Simulation summary

compound  symmetry  system  lab value  method  remark  result
LiLu2NbO6  R3  -  -  DFT (r2SCAN)  without LO-TO splitting  highest zone-center phonon 725 cm⁻¹
GaSiSb  P-3m1  -  -  DFT-PBEsol  -  elastic Debye temperature 304.6 K
GaAl3N4  P-43m  -  Al0.75Ga0.25N (alloy, wurtzite, P63mc): band gap = 5.25 eV (film, 300 K, deep-UV photoluminescence)  TASK  -  computed smallest direct gap 4.693 eV
Y3InO  Pm-3m  -  -  MS2  -  density of states within about 0.2 eV of the Fermi level 0.589 states/eV per atom
Hg2Zn3S5  R3m  -  -  MS0  doubtful: it includes the strain energy of another functional's geometry  formation energy -0.51 eV per atom
TaFePtPd  I-4m2  -  -  hybrid DFT (HSE06)  -  magnetic moment 0.54 μB per atom
Al2InGaPSb3  Amm2  -  -  r²SCAN+D3(BJ)  -  energy of mixing from In3GaPSb3 and Al3GaPSb3 in the Amm2 structure 21.58 meV/atom
glaserite-type Cs3NaMo2O8  -  -  -  DFT-PBEsol  -  volume 20.0 Å³ per atom
PtAl4Si  R-3m  -  -  hybrid DFT (HSE06)  -  density of states within about 0.2 eV of the Fermi level 0.212 states/eV per atom
MgZnSe2  R-3m  -  -  SevenNet-l3i5 (machine-learned potential)  without LO-TO splitting  highest zone-center phonon 232 cm⁻¹
Cs2HgPo2  C2/m  -  -  EV93  -  hole mass (harmonic mean over directions) 0.592 m_e
HfTiTe4  P2/m  at a pressure of 3 GPa  -  HISS+SOC  -  density of states within about 0.2 eV of the Fermi level 0.176 states/eV per atom
Y3Au2Ag  P4/mmm  -  -  PET-MAD-S 1.6 (machine-learned potential)  -  bulk modulus 75 GPa
InAl4Sb2P3  Cm  -  -  MS-B86bl  -  volume 25.1 Å³ per atom
Cd5HgSe4Te2  P3m1  under uniaxial strain of +1.5% in the [11-20] direction  -  MACE-MPA-0+D3(BJ) (machine-learned potential)  -  volume 31.2 Å³ per atom
Ag2Cu3  R-3m  -  -  DFT (r2SCAN)  -  density of states within about 0.2 eV of the Fermi level 0.262 states/eV per atom; Drude plasma energy (mean over directions) 6.910 eV; Drude plasma energy (in the basal plane) 7.222 eV; Drude plasma energy (along c) 6.239 eV; resistivity times mean free path, ρλ (mean over directions) 10.62 10⁻¹⁶ Ω m²; resistivity times mean free path, ρλ (in the basal plane) 9.714 10⁻¹⁶ Ω m²
LaAlS2  Pm  -  -  PET-OMat-S+D3(BJ) (machine-learned potential)  -  volume 21.5 Å³ per atom
K2MgSiTe4  I-4  -  -  DFT (r2SCAN)  -  lowest optical phonon at the zone centre (negative if imaginary) 33.52 cm⁻¹
BeZn3S2Se2  Cmm2  -  -  AM05  -  electron effective mass 0.19 electron masses
discandium carbide  Pnnm  -  -  MACE-MPA-0 (machine-learned potential)  doubtful  energy relative to the R-3m structure 79.21 meV/atom
VRu2  Immm  biaxial ε∥ = +1.6%, (100) plane  -  DFT-PBEsol  -  lowest optical phonon at the zone centre (negative if imaginary) 80.52 cm⁻¹
Sr2AgAuAsPO8  Amm2  -  -  MACE-MPA-0 (machine-learned potential)  -  formation energy -1.97 eV per atom
ScInS2  P63/mmc  -  -  hybrid DFT (HSE06)  -  computed smallest direct gap 2.204 eV
Ga3Al2P2Sb3  R3m  biaxial ε∥ = +0.5%, (0001) plane  -  hybrid DFT (HSE06)  -  lowest optical phonon at the zone centre (negative if imaginary) 38.90 cm⁻¹